Calculated properties

crystal; symmetry; theory; result; expt.
MnPtO4; I41md, #109; r²SCAN+U; calculated minimum direct band gap 0.24 eV; -
B2O3; C2; DFT (r2SCAN); atomic volume 20.8 Å³ per atom; B2O3 (P3121): volume = 9.05 Å³/atom (diffraction)